Computed values

| Crystal | Space group | Method | Result | experimental value |
|---|---|---|---|---|
| C6H8O4 | P1 | r²SCAN+rVV10 | computed band gap 3.46 eV | - |
| cubic Na$_3$SbS$_4$ | I-43m | DFT-r2SCAN | V/N 23.1 Å³ per atom | Na3SbS4 (P-421c): volume 23.39 Å³/atom (diffraction) |